First-principles data

compound; symmetry; system; experiment; functional; result
NbTi₃P₅; R3m; -; -; r2SCAN+rVV10; magnetic moment 0.00 μB per atom
AuCu₂Ge; Pmma; -; -; r²SCAN; formation energy from the elements 0.00 eV/atom
Ti₄Mn₃Li₈O₁₅; Cm; -; -; r2SCAN+U; volume 9.6 Å³ per atom
Ta₂Se₅; Pm; -; -; r2SCAN+rVV10; "volumetric mass density 7.48 g cm⁻³; energy above the convex hull of competing phases 22 meV atom⁻¹; crystal binding energy relative to isolated atoms 5.13 eV/atom; DOS(E_F) 0.14 per eV per atom"
FeB₂ (iron diboride); R3̄m; double counting: fixed, bands: pbesol, kelvin: 600; -; PBEsol+DMFT at 600 K with a fixed double counting, paramagnetic; "computed paramagnetic-phase band gap from dynamical mean-field theory 0.0 eV; correlation-induced mass enhancement calculated with DMFT 2.19; DMFT Sommerfeld coefficient per mole of formula units 17.9 mJ/(mol K²); maximum persistent local moment μ_loc (one Cartesian component, paramagnetic DMFT) 0.85 μ_B; largest DMFT instantaneous on-site magnetic moment (z component) 1.90 μ_B"
KNiO2; C2/c; -; -; r2SCAN+U; computed E_g 2.08 eV
SrAg2Se2; I41/amd; -; -; r²SCAN; formation energy from the elements -0.99 eV/atom
ZrMn₃S₅; Cm; -; -; r2SCAN+rVV10; "volumetric mass density 3.74 g cm⁻³; energy above the convex hull of competing phases 55 meV atom⁻¹; crystal binding energy relative to isolated atoms 4.81 eV/atom"
ReCrO₄; P1̄; -; ReCrO4 (C2/m): ordered moment = 1.91 μB (for Cr, 2 K, neutron powder diffraction); r2SCAN+U; "maximum local magnetic moment 2.33 μ_B; net magnetization 0.00 T; E(lowest non-FM order) − E(FM) -100 meV per magnetic atom"
FeMn₅Ge₂(113); P4̄m2; -; -; r²SCAN; work function 4.33 eV
InPaO4; P21212; -; -; DD-r2SCANH with spin-orbit coupling; computed E_g 5.15 eV
dhcp iron(I) hydride(101̄0); P6₃/mmc; -; -; r²SCAN; work function 4.72 eV
MnNb₄C₂; Cmcm; -; -; r²SCAN; "shear modulus μ 124 GPa; Young's modulus E 304 GPa"
LaZrO2; C2/m; -; -; r²SCAN; "volumetric mass density 6.98 g cm⁻³; energy above the convex hull of competing phases 80 meV atom⁻¹; crystal binding energy relative to isolated atoms 6.80 eV/atom; DOS(E_F) 0.29 per eV per atom"
Tl2PoTe3; C2/m; -; -; r²SCAN; formation energy from the elements -0.21 eV/atom
SmRu2B2; Fddd; (010) surface; -; r²SCAN; work function 4.04 eV
PbFe2O4; I-4; -; -; HSE06; "computed lowest direct bandgap 3.87 eV; volumetric mass density 5.47 g cm⁻³; energy above the convex hull of competing phases 73 meV atom⁻¹"
MoGaNa₂O₄; R3̄m; -; -; r2SCAN+U; bulk modulus 119 GPa
Nb₇Sr₉O₂₄; R3̄; -; -; r²SCAN; "volumetric mass density 5.62 g cm⁻³; energy above the convex hull of competing phases 24 meV atom⁻¹; crystal binding energy relative to isolated atoms 6.34 eV/atom; DOS(E_F) 0.11 per eV per atom"
MoScSbO₆; P6̄m2; -; -; r2SCAN+rVV10; formation energy from the elements -2.19 eV/atom
Al2RuVO6; P1; -; -; r2SCAN+U; volume 9.3 Å³ per atom
Ga₂LaP₃; Imm2; -; -; r2SCAN+rVV10; volume 22.5 Å³ per atom
ScC₃Bi₄; P3; -; -; r2SCAN+rVV10; volume 23.3 Å³ per atom
CoFeNb₂; P2/c; -; -; r²SCAN; "volumetric mass density 8.46 g cm⁻³; energy above the convex hull of competing phases 28 meV atom⁻¹; crystal binding energy relative to isolated atoms 5.65 eV/atom; DOS(E_F) 0.80 per eV per atom"